crystal & space group & case & theory & calculated smallest direct gap [eV] & experiment \\
\hline
SSeW & C2/m & two-dimensional (2D) nanosheet, layer count 2 & LDA & 1.432 & SSeW (alloy, P63/mmc): optical gap = 1.77 eV (1 layer, micro-photoluminescence peak) \\
MoS$_2$Te$_2$W & Cm & - & rev-vdW-DF2 & 1.126 & - \\
2H-silicon carbide(10-10) & P6$_3$mc & film thickness: 8.0 Å, termination: H & r²SCAN+D4 & 3.657 & bulk SiC (cubic, F-43m): smallest direct gap = 6.0 eV (300 K) \\
AsNaSr(10-10) & P-62m & 20.2-Å-thick slab & WC & 0.697 & - \\
In$_2$N$_6$Sc$_3$Y & C2/m & - & GGA-PBEsol & 0.653 & - \\
gallium telluride & R3m & two-dimensional (2D) nanosheet, layer count 4 & PBE+D3(BJ) & 0.856 & GaTe (P63/mmc): smallest direct gap = 1.45 eV (film, optical transmission) \\
hexagonal diamond Si & P63/mmc & (0001) surface, 15.8 Å film, hydrogen-capped & GGA-PBE & 1.195 & bulk Si (diamond, Fd-3m): smallest direct gap = 3.4 eV (approximate) \\
alpha-sodium azide(100) & - & 17.7-Å-thick slab & GGA-PBEsol & 4.044 & - \\
aluminum arsenide & - & (10-10)-oriented film, about 14 Å thick, with phosphorus in place of the outermost arsenic & HSE06@PBE & 2.459 & - \\
BaS$_2$Te & P-42$_1$m & - & HSE06@PBE & 2.001 & - \\
AlAs$_2$Ga & Cm & - & GGA-PBE & 1.134 & - \\
calcium cyanamide(11-20) & R-3m & 3.7-Å-thick slab & PBE0@PBE & 5.301 & - \\
AlBP$_2$(11-20) & R3m & 8.8-Å-thick slab & HSE06 & 1.623 & - \\
diamond (carbon) & - & (110) slab, film thickness: 15.1 Å, termination: H & HSE06@PBE & 2.721 & bulk C (Fd-3m): smallest direct gap = 7.3 eV (ultraviolet reflectance with Kramers-Kronig analysis) \\
gallium antimonide & - & (110)-oriented film, ~9 Å thick & GGA-PBE & 0.872 & - \\
In3AlGaAs5 & Cm & - & PBE0@PBE & 1.447 & - \\
yttria(010) & Pbcn & 11.6-Å-thick slab & GGA-PBE & 2.901 & bulk Y2O3 (Ia-3): band gap = 5.5 eV \\
InN$_3$ScY & - & (010)-oriented film, thickness t ≈ 7 Å (ordered-cell indices), Ga substitution at the outermost Y sites & rev-vdW-DF2 & 0.386 & - \\
bismuth(III) sulfide & R-3m & - & HSE03 & 0.939 & Bi2S3 (Pnma): smallest direct gap = 1.7 eV (electrodeposited film) \\
CdTeMoO$_{6}$ & P$\bar{4}$2$_{1}$m & 2D sheet, thickness of 2 layers & rev-vdW-DF2 & 3.131 & bulk CdTeMoO6 (tetragonal, P-421m): band gap = 3.59 eV \\
BiSbSe$_2$Te & R3m & - & HSE03 & 0.590 & BiSbSe2Te (alloy, R-3m): band gap = 0.16 eV (300 K, onset of infrared transmittance) \\
IrLi$_2$O$_6$Re & R-3 & - & HSE06@PBE & 1.467 & - \\
chalcopyrite copper indium diselenide & - & - & HSEsol & 0.544 & band gap = 1.02 eV (chalcopyrite) \\
indium gallium aluminum nitride In$_2$GaAlN$_4$ & P3m1 & - & GGA-PBE & 0.567 & - \\
4H-ZnSe & P63mc & (10-10) surface, 10.4 Å film & HSE06@PBE & 2.426 & bulk ZnSe (zincblende, F-43m): band gap = 2.7 eV (298 K) \\
MoTe$_4$W & Pmmn & two-dimensional (2D) nanosheet, layer count 2 & HSE06@PBE & 1.466 & - \\
germanium diselenide(100) & Fdd2 & 9.8-Å-thick slab & HSE06@PBE & 1.875 & bulk GeSe2 (P21/c): band gap = 2.5 eV (crystalline) \\
r-boron nitride & R3m & two-dimensional (2D) nanosheet, 1L & HSE06@PBE & 6.136 & BN (hexagonal (layered), P63/mmc): smallest direct gap = 6.42 eV (film, 300 K, photocurrent excitation spectroscopy) \\
4H-SnS2 & P63mc & - & PBE0@PBE & 2.914 & SnS2 (P-3m1): smallest direct gap = 2.88 eV (optical measurement) \\
low quartz (silica) & - & (0001) slab, 16.3-Å-thick slab & LDA & 3.785 & bulk SiO2 (P42/mnm): optical gap = 8.75 eV (single crystal, 290 K, optical absorption threshold) \\
Pb$_2$STe(110) & P4/mmm & 12.6-Å-thick slab & HSE03 & 0.822 & - \\
MgO$_4$Zn$_3$(11-20) & R3m & 8.1-Å-thick slab & HSEsol & 3.176 & Mg0.25Zn0.75O (alloy, wurtzite, P63mc): band gap = 3.8 eV (film, 300 K, optical absorption) \\